otavite (CdCO3) / GGA-PBEsol / mean atomic volume: 11.5 Å^3/atom; vs measured: volume 11.39 Å³/atom (diffraction)